DFT results

Within r²SCAN, Rb₂I₃BrF₂ (Cmcm) (Amm2 order with 50% unlike pairs) is found to have a mean electron effective mass of 0.41 m_e.

RbYSe₂ (R3̄m) was studied in GGA-PBEsol, where its density equals 4.655 g/cm³, its mean distance to the nearest neighbour equals 2.995 Å, its lattice constant a equals 4.172 Å, its lattice constant c equals 23.59 Å and its mean distance from the Y site to its 6 nearest neighbours equals 2.865 Å.

C₁₀HgMn₂O₁₀ (P1̄) (+1.5% biaxial strain in the (010) plane) was studied in HSE, where its calculated smallest direct gap equals 3.739 eV.

VMnFeGa (P4̄3m) was studied in r²SCAN (remark: doubtful: the run may have ended in a false, metastable or unconverged electronic or spin state), where its net magnetic moment equals 1.09 μB/atom. In the lab, VMnFeGa (alloy, disordered L2_1-type Heusler, Fe/Mn mixed 50:50, Fm-3m) shows a saturation moment per atom of 0.23 μB (5 K, isothermal magnetization).

WNbTe₄ (Cmm2) was studied in rMS-RPBEl (remark: doubtful: it includes the strain energy of another functional's geometry), where its formation energy equals -0.25 eV/atom.

RbMgCrCl₆ (P312) (spins alternating (10-11) planes) was studied in r²SCAN, where its largest spin moment on one atom equals 2.946 μB and its energy relative to the ferromagnetic start equals 0.21 meV per Cr atom.

Ta₂Si (ditantalum silicide) (I4/mcm) (+0.8% uniaxial strain along [110]) was studied in r2SCAN+SOC, where its density of states within about 0.2 eV of the Fermi level equals 0.406 states/eV per atom, its energy relative to the unstrained cell equals 1.065 meV/atom and its uniaxial stress, positive in tension equals 2.739 GPa.

Within PET-OMat-S (machine-learned potential), Fe2PtPd3Ir2 (Pmmm) is found to have a formation energy of -0.01 eV/atom.